How well do first-principles methods describe GdPdCd (P-62m)?

Lattice constant a
- calculated, DFT-PBEsol: 7.511 Å
- expt.: 7.582 Å (diffraction)

Lattice constant c
- calculated, DFT-PBEsol: 3.922 Å
- expt.: 3.918 Å (X-ray diffraction)

Net moment
- calculated, DFT-PBEsol: 2.405 μB/atom
- calculated, hybrid DFT (HSE06): 2.538 μB/atom
- calculated, BEEF-vdW: 2.402 μB/atom
- calculated, DFT-PBE: 0 μB/atom
- calculated, DFT (r2SCAN): 2.503 μB/atom
- expt.: 2.43 μB/atom (give or take 0.1, in a field of 5 T, at 4.2 K, by magnetisation measurements)

Volume
- calculated, DFT-PBE: 22.51 Å³/atom
- calculated, PET-OMat-S (machine-learned potential): 22.66 Å³/atom
- calculated, hybrid DFT (HSE06): 22.34 Å³/atom
- calculated, DFT-PBEsol: 21.29 Å³/atom
- calculated, DFT (r2SCAN): 21.97 Å³/atom
- expt.: 21.67 Å³/atom (diffraction)